rhombohedral Li3BiTe3 (R3c) by PET-MAD-S 1.6+D3(BJ) (machine-learned potential) => average volume per atom 27.7 Å³ per atom
cubic perovskite SrSnO3 by DFT (r2SCAN) => average volume per atom 13.5 Å³ per atom; vs experimental value: SrSnO3 (Pnma): volume 13.07 Å³/atom (diffraction)
CSi7 (Pm) by MACE-MPA-0 (machine-learned potential) => average volume per atom 17.7 Å³ per atom
rhombohedral Ca2N (R-3m), at 4.5 GPa by DFT (PBEsol) => average volume per atom 21.0 Å³ per atom; vs experimental value: Ca2N (R-3m) at ambient pressure: volume 24.02 Å³/atom (298 K, diffraction)
monoclinic SnGeSb4Se8 (Cm), biaxially strained by +1.5% in the (010) plane by DFT (PBEsol) => average volume per atom 27.6 Å³ per atom
orthorhombic TiSi3O8 (Cmmm) by r2SCAN+D3(BJ)-ATM => average volume per atom 8.4 Å³ per atom
In4Sb3P (P-43m) by DFT-LDA => average volume per atom 31.4 Å³ per atom
3C-SiC (F-43m) by PBEsol+D3(BJ) => average volume per atom 10.3 Å³ per atom; vs experimental value: volume 10.35 Å³/atom (diffraction)
trigonal InGaAs2 (P3m1), biaxially strained by -2% in the (10-10) plane by PET-OMat-S (machine-learned potential) => average volume per atom 26.1 Å³ per atom
fcc Cr by RPBE => average volume per atom 12.1 Å³ per atom; vs experimental value: volume 12.46 Å³/atom (diffraction)
tetragonal Ca2Ni6P5 (I4/mmm), -1.5% strain applied along the [001] axis by DFT (PBEsol) => average volume per atom 13.2 Å³ per atom
PbSrTi2O6 (Amm2) by MACE-MPA-0 (machine-learned potential) => average volume per atom 12.7 Å³ per atom
Cu2AuBi (F-43m) by DFT (PBE) => average volume per atom 18.5 Å³ per atom
rhombohedral Bi2RuAlO6 (R-3) by MACE-MPA-0 (machine-learned potential) => average volume per atom 12.1 Å³ per atom
orthorhombic RhCu3 (Cmme) by DFT (PBE) => average volume per atom 12.8 Å³ per atom
orthorhombic HfNiSi2 (Pmn2_1) by CHGNet 0.3.0 (machine-learned potential) => average volume per atom 14.3 Å³ per atom
SiGe (Cm) by GFN1-xTB (tight binding) => average volume per atom 23.1 Å³ per atom
BiSb (R3m) by DFT (r2SCAN) => average volume per atom 34.2 Å³ per atom
trigonal Ho2O2Te (P-3m1) by DFT (PBEsol) => average volume per atom 18.5 Å³ per atom
orthorhombic MgZnO2 (Cmmm), biaxially strained by -1.6% in the (001) plane by DFT (r2SCAN) => average volume per atom 12.1 Å³ per atom
trigonal Ga2PSb (P3m1) by RPBE => average volume per atom 26.6 Å³ per atom
Ga4Sb3P (P-43m) by DFT-LDA => average volume per atom 25.4 Å³ per atom
cubic KTaO3 (Pm-3m) by DFT-LDA => average volume per atom 12.4 Å³ per atom; vs experimental value: volume 12.69 Å³/atom (298 K, diffraction)
trigonal InGa3Sb4 (P3m1) by DFT (PBE) => average volume per atom 31.9 Å³ per atom